Calculated properties

When HfZrO4 (P-4m2) (+1.2% isotropic strain within the (001) plane) is calculated with DFT-r2SCAN, the mean electron effective mass is 0.87 electron masses. When C20H8N2S4 (P21/c) is calculated with HSE06+D3, the theoretical band gap is 2.67 eV. When Sr3Zn6Al3PbGe2 (Fmm2) is calculated with DFT-r2SCAN, the theoretical band gap is 0.00 eV. When Ca5Ga4Sn (P4/mmm) is calculated with DFT-PBEsol, the volume is 24.3 Å³ per atom. We ran PET-OMAD-S (machine-learned potential) on MgCdGe (F-43m) (uniaxial strain ε = +0.75% along [111]) and found that its energy relative to the unstrained cell is 0.221 meV/atom and its uniaxial stress, positive in tension is 0.473 GPa. When FePtNi3 (Cmcm) is calculated with EAM (force field) (remark: without LO-TO splitting), the highest zone-center phonon frequency is 297 cm⁻¹. We ran DFT-HSE06 on CrMo3 (Fm-3m) (pressure: 5 GPa) (remark: doubtful) and found that its mean Fermi velocity is 4.320 10⁵ m/s. When Hf3AuN (Pm-3m) (+2% biaxial strain in the (110) plane, other dimensions held) is calculated with OFR2, the density of states within about 0.2 eV of the Fermi level is 0.535 states/eV per atom, the energy relative to the unstrained cell is 16.34 meV/atom and the mean in-plane stress, positive in tension is 7.884 GPa. We ran DFT-r2SCAN on Na3Mn2AsO6 (C2/m) and found that its largest spin moment on one atom is 4.472 μB. When C3H5As3O8 (Cmc21) is calculated with rVV10, the lowest optical phonon at the zone centre (negative if imaginary) is 21.85 cm⁻¹. When PtTe2 (Pa-3) is calculated with rev-vdW-DF2, the volume is 24.6 Å³ per atom. Experiment gives PtTe2 (P-3m1) a volume of 24.43 Å³/atom (diffraction). We ran HSE06+D3 on InGa2TeSe2 (P3m1) and found that its lattice constant a is 3.956 Å, its lattice constant c is 25.40 Å, its density is 5.207 g/cm³, its mean distance to the nearest neighbour is 2.569 Å, its shortest distance from Se to its first shell of neighbours is 2.519 Å and its longest distance from Se to its first shell of neighbours is 2.621 Å. We ran DFT-HSE06 on SiSn (P63mc) and found that its bulk modulus is 65 GPa. We ran DFT-r2SCAN on Ag3P11 (Cm) (+2% isotropic strain within the (100) plane) and found that its volume is 21.1 Å³ per atom. As measured, unstrained Ag3P11 (Cm) has a volume of 20.31 Å³/atom (diffraction). When TiPd2Ag4 (C2/m) (pressure: 20 GPa) is calculated with DFT-r2SCAN, the lattice constant a is 9.029 Å, the lattice constant b is 3.699 Å, the lattice constant c is 6.148 Å, the density is 11.26 g/cm³, the mean distance to the nearest neighbour is 2.647 Å and the shortest distance from Ti to its first shell of neighbours is 2.615 Å. When Be2Sn2P3Sb (C2) (using the Be2Sn2P3As cell parameters) is calculated with GW (G0W0 from HSE06), the theoretical band gap is 1.04 eV.